At the r2SCAN+rVV10 level, InSbS (#12) shows an exfoliation energy per unit area of 18.5 meV/Å², an E_exfoliation of 97 meV atom⁻¹, a monolayer ionization energy of 5.57 eV and a single-layer electron affinity of 3.42 eV. According to r2SCAN with HSE06 band edges, O vacancy in KNaSmTaO5 (P4/nmm) (site 8j at 0.02 0.02 0.67) (remark: further charges may be stable; 4f levels left out) has an ε(+/2+) − Ev of 3.78 eV, an Ec − ε(+/2+) of 1.30 eV, an ε(0/+) − Ev of 3.83 eV and a donor ionization energy (0/+) of 1.25 eV. According to HSE06, C26H22Bi2Br6S4(01-1) (#2) (top layer H, then H and Br, from the bulk band edges) has an ionisation energy of 5.5 eV. According to r²SCAN, the (0001) surface of BaCu2Si (R-3m) (ending in half a plane of Ba over Cu) has a surface formation energy of 0.8 J/m². According to r2SCAN+rVV10, W3MoSe8 (#187) has a heat of formation of -0.6 eV/atom. According to HSE06, the point defect Li(i) in Sc2Se3 (#12) has an ε(0/+) − Ev of 1.39 eV and a donor ionization energy (0/+) of 0.01 eV. According to r2SCAN with HSE06 band edges, the point defect Tm(Li) in Li4SeO5 (#15) (8f (0.11, 0.17, 0.44)) (remark: further charges may be stable) has a zero-phonon line for hole capture in charge state 0 of 2.45 eV, a Franck-Condon shift dFC for capture of a hole by a center of charge 0 of 1.15 eV, an average phonon energy ⟨ħω⟩ for hole trapping at a defect of charge 0 of 62 meV, a Huang–Rhys factor S (lower bound, hole capture, q = 0) of 18.6, a ΔEb (classical, nonradiative hole capture, q = 0) of 0.37 eV and a photoluminescence peak energy for radiative recombination of a valence-band hole with the defect in charge state 0 of 1.30 eV. At the r²SCAN level, TaSi2(001) (#139) (top layer Si, then Ta) shows a surface formation energy of 1.9 J/m². According to r²SCAN, HfMn2(10-10) (#194) (top layer Mn, then 2 Hf) has an outward relaxation of surface Mn atoms relative to the slab center of 0.12 Å. At the r2SCAN with HSE06 band edges level, the point defect Au(i) in rock-salt MgO (remark: further charges may be stable) shows an acceptor ionization energy (-/0) of 5.38 eV and an Ec − ε(-/0) of 1.16 eV. At the r2SCAN with HSE06 band edges level, the point defect V(N) in Sr2NF (#227) (at the defect's most favorable μ limit) shows a defect formation energy at the valence band maximum (q = +3) of -2.13 eV, a defect formation energy at the valence band maximum (q = +2) of -2.03 eV, a defect formation energy at the valence band maximum (q = +1) of -0.72 eV and a defect formation energy at the valence band maximum (q = 0) of 1.72 eV. According to r²SCAN, Ta2AlC MAX phase(10-11) (#194) (top layer a half layer of C, then Al) has a surface formation energy of 2.5 J/m². At the r²SCAN level, a neutral Mg vacancy in Mg5CdO6 (C2/m) (site 4h at 0 0.17 0.5, Mg-rich) shows an unrelaxed defect formation energy of 9.84 eV. At the HSE06 level, the point defect V(Zn) in Ca5ZnO6 (#12) (remark: further charges may be stable) shows an ε(2+/3+) − Ev of 0.01 eV, an Ec − ε(2+/3+) of 5.14 eV, an ε(-/2+) − Ev of 0.70 eV, an Ec − ε(-/2+) of 4.45 eV, an ε(2-/-) − Ev of 0.71 eV and an Ec − ε(2-/-) of 4.44 eV. At the r2SCAN+rVV10 level, a self-trapped hole (STH) in HgCdTe2 (#31) (remark: no self-trapped carrier was found) shows a self-trapping energy of 0.00 eV. According to r2SCAN+rVV10 with HSE06 band edges, the point defect V(Cu) in SrCuSb (#194) (remark: Its formation energy is below zero at every Fermi level, so either the crystal takes up this defect in bulk, or a competing phase that would limit it isn't listed) has an acceptor ionization energy (-/0) of 0.01 eV and an Ec − ε(-/0) of 0.40 eV. According to r²SCAN, La3BiO7(001) (#63) (top layer 2 O, then LaBi and, on the other side, top layer La2O3, then 2 O) has a mean specific surface energy of 1.06 J/m², an occupied surface-state energy relative to the VBM of 0.43 eV and an average isotropic surface stress (positive = tensile) of 0.5 N/m. According to r2SCAN+rVV10, a random alloy of MoTe1.867O0.133 (P63/mmc) (remark: The cell didn't keep the structure that is given, since its atoms moved up to 0.9 Å from their sites, so its values are those of a distorted form) has a mean atomic volume of 25 Å³ per atom. At the r2SCAN+rVV10 level, TlSrSCl (#160) shows an exfoliation energy per unit area of 19.4 meV/Å², an E_exfoliation of 76 meV atom⁻¹, an exfoliation energy without layer relaxation of 24.3 meV/Å² and an exfoliation energy for a more favorable stacking order of 19.9 meV/Å². According to HSE06, luzonite-type InGa3As4(210) (top layer As, then 2 Ga, from the bulk band edges) has an ionisation energy of 5.0 eV. According to r²SCAN, Y3HfAs4(110) (#65) (top layer a half layer of Y, then 2 As) has a surface formation energy of 1.8 J/m². At the HSE06 level, the (110) surface plane of AgZrO(AsO4) (#15) (top layer Ag (out of AgAs), then O, As (out of AgAs) and O, from the bulk band edges) shows an E_vac − E_CBM of 3.5 eV. At the r²SCAN level, perovskite CaRuO3 shows a mean atomic volume of 11 Å³ per atom. When it is measured, the volume is 11.29 Å³/atom (diffraction). At the r2SCAN with HSE06 band edges level, the point defect Ta(Ga) in beta-Ga2O3 (Wyckoff position 4i (0.34, 0, 0.19)) (remark: further charges may be stable) shows an ε(+/2+) − Ev of 3.27 eV and an Ec − ε(+/2+) of 0.91 eV.